DFT results

HSE run on RuCr8 (I4/mmm) finished: density of states within about 0.4 eV of the Fermi level = 0.574 states/eV per atom
GGA-PBEsol run on Pt2Au, (0001) film, about 14 Å thick ({111} on the underlying cubic axes) finished: density of states within about 0.2 eV of the Fermi level = 1.117 states/eV per atom
rev-vdW-DF2 run on MoNbSe3Te (Imm2) finished: calculated band gap = 0.00 eV
TM run on AgP2BiS6 (P-1), As atom occupying a S lattice site (As_S) (site 2 of 6), substituted fraction x = 1/24 finished: net spin moment of the cell = 0.999 μB, largest spin moment on one atom = 0.274 μB
HSE06+D3 run on ZrS2I2 (P-1), 2D slab, 3 layers thick finished: cleavage energy = 0.16 J/m2
WC run on GaTi3 (Pmmn), (100) slab, 9.2 Å thick (remark: doubtful: it includes the strain energy of another functional's geometry) finished: surface energy = 2.01 J/m2
vdW-DF3-opt1 run on L12 Rh3Ta (remark: doubtful: it includes the strain energy of another functional's geometry) finished: formation energy = -0.63 eV/atom
BLYP run on BiK2Rb (P-6m2), Na atom occupying a K lattice site (Na_K) (next to 3 Bi and 6 K), substituted fraction x = 1/12 (remark: doubtful: it includes the strain energy of another functional's geometry) finished: substitution energy = 0.02 eV
DFT-LDA run on demicheleite-(I) (bismuth thioiodide) (Pnma), neutral vacant Bi site (Va_Bi), relative to the pure elements, supercell of 24 atoms finished: formation energy = 2.86 eV
HSE run on BiYO3 (C2/c), Sn atom occupying a Bi lattice site (Sn_Bi), substituted fraction x = 1/8 finished: calculated gap between filled and empty levels = 1.611 eV, net spin moment of the cell = 1 μB, largest spin moment on one atom = 0.139 μB
SOGGA11-X run on rutile-type silicon(IV) oxide, Pt atom occupying a Si lattice site (Pt_Si), substituted fraction x = 1/16 finished: calculated widest gap near the Fermi level = 7.552 eV, calculated gap between filled and empty levels = 7.552 eV [experimental value: undoped SiO2 (P42/mnm): optical gap 8.75 eV (single crystal, 290 K, optical absorption threshold)]
r2SCAN+D3(BJ) run on Sr3GeO (Imma), As substituting for Ge, 1 in 8 finished: substitution energy = -0.79 eV
rVV10 run on In3Te4 (R-3m), Mg atom occupying an In lattice site (Mg_In) (site 2 of 2), substituted fraction x = 1/12 finished: substitution energy = -0.73 eV
r²SCAN run on Hg3S2F2 (I213) finished: calculated widest gap near the Fermi level = 2.425 eV, calculated gap between filled and empty levels = 2.425 eV
r²SCAN run on Ni2MgP2 (I4/mmm) finished: formation energy = -0.60 eV/atom
r²SCAN run on AgPt2Te3 (P-3m1), neutral Pt self-interstitial (Pt_i), 36 atoms/cell finished: largest shift of a host atom = 0.103 Å